{"compound": "HfNbC", "space_group": "Pmn21", "system": "interstitial Be", "method": "r²SCAN", "binding energy for single-Be insertion [eV]": -1.00, "volume occupied by a single inserted Be atom [Å3]": 4.5, "change in total magnetic moment of the cell on adding one Be atom [μB]": 0.00}
{"compound": "Cd2TeS", "space_group": "P-4m2", "method": "r²SCAN+rVV10", "mass density [g cm⁻³]": 5.40, "decomposition energy ΔEd (compound minus competing phases) [meV/atom]": 39, "energy of cohesion [eV per atom]": 2.67}
{"compound": "AuSn2P", "space_group": "R-3m", "method": "r²SCAN", "magnetic moment per atom [μ_B/atom]": 0.00}
{"compound": "olivine-type Mg2SnS4", "method": "a hybrid's calculation of manganese's light (HSE06 ΔSCF on r²SCAN+U's structure, scaled to measurement)", "Mn²⁺ emission energy [eV]": 1.703}
{"compound": "DyPd5Ga", "space_group": "P4/mmm", "method": "r²SCAN", "V/N [Å3/atom]": 16.8}
{"compound": "Sc2Co3Ir", "space_group": "P6_3/mmc", "method": "r²SCAN", "calculated Eg [eV]": 0.00}
{"compound": "GdMnO4", "space_group": "I4_1/amd", "method": "r²SCAN", "bulk modulus B0 [GPa]": 130}
{"compound": "chalcopyrite ZnSiP2", "method": "the study of doping limits (r²SCAN, against HSE06's band edges)", "p-type doping limit above the VBM [eV]": -0.08, "n-type pinning energy below the CBM [eV]": -0.06, "doping limit (lesser of n-type and p-type) [eV]": -0.08}
{"compound": "In12OsV3O28", "space_group": "Imm2", "method": "HSE06", "calculated Eg [eV]": 1.80}
{"compound": "Ag2PdP2O7", "space_group": "C2/c", "method": "HSE06", "calculated smallest valence-to-conduction band separation at the same k-point [eV]": 3.33, "calculated band gap with SOC [eV]": 3.20}
{"compound": "Sr8Fe3N8(11-1) surface", "space_group": "C2/m", "method": "r²SCAN", "work function [eV]": 2.30}
{"compound": "cinnabar CdTe", "method": "HSE06+D3", "formation enthalpy [eV per atom]": -0.41, "experiment": "CdTe (F-43m): formation enthalpy = -92.5 kJ/mol, or -0.479 eV/atom (single crystal, 298 K)"}